How well do first-principles methods describe BaAg6O4 (Pnna)?

### Volume
| source | value | notes |
|---|---|---|
| expt. | 17.40 Å³/atom | diffraction |
| r2SCAN meta-GGA | 17.54 Å³/atom | calculated |
| HSE06 hybrid DFT | 18.09 Å³/atom | calculated |